CsK(OH)<sub>2</sub>·6H<sub>2</sub>O in Amm2; r2SCAN+rVV10; formation energy per atom: -1.19 eV atom⁻¹
EuIr<sub>2</sub>P in R-3m; r2SCAN meta-GGA; bulk modulus B: 164 GPa
dichromium nitride in P-31m; r2SCAN meta-GGA; shear elastic modulus: 121.2 GPa; modulus of elasticity in tension: 289 GPa; vs expt.: Young's modulus = 313.8 GPa (hexagonal)
RbKO in P4/nmm; QSGW; calculated energy gap: 5.64 eV
Na<sub>2</sub>Ta<sub>3</sub>W<sub>6</sub>H<sub>10</sub> in I4/mmm; r2SCAN meta-GGA; formation energy per atom: -0.04 eV atom⁻¹
Ra<sub>2</sub>MnSiO<sub>6</sub> in P-3m1; r2SCAN+U; largest atomic magnetic moment: 2.61 μB; spontaneous magnetization: 0.00 T; FM stabilisation energy against the most favourable competing order: -3 meV per magnetic atom
LiMn<sub>5</sub>O<sub>6</sub> in P-1; r2SCAN+U; magnetization M: 0.00 μB/atom
YPtZn<sub>2</sub> in Cmcm; r2SCAN meta-GGA; density: 9.46 g/cm^3
Cs<sub>2</sub>MgHgF<sub>6</sub> in Fm-3m, start: r²SCAN; GW (G0W0@r2SCAN); calculated energy gap: 6.79 eV
antifluorite K2PtCl6 in Fm-3m; r2SCAN meta-GGA; average volume per atom: 26.1 Å³ per atom; vs expt.: volume = 25.28 Å³/atom (120 K, diffraction)
Cs<sub>2</sub>TlBiCl<sub>6</sub> in Fm-3m; r2SCAN meta-GGA; formation energy per atom: -1.66 eV atom⁻¹
TaPd<sub>2</sub> in Immm; DFT (PBE); average volume per atom: 15.9 Å³ per atom; vs expt.: volume = 15.36 Å³/atom (diffraction)
CoIBr in Cc; a study of an altermagnet's splitting in HSE06 (with r2SCAN+U's k-mesh correction) (remark: from a coarse k-mesh); HSE06 mean altermagnetic band splitting: 0.066 eV
RbTlSr<sub>2</sub>F<sub>6</sub> in Fm-3m; r2SCAN0; formation energy per atom: -3.44 eV atom⁻¹
KMo3S3 in P63/m; HSEsol; calculated energy gap: 0.00 eV
TaV<sub>2</sub> in P6<sub>3</sub>/mmc; r2SCAN meta-GGA; magnetization M: 0.00 μB/atom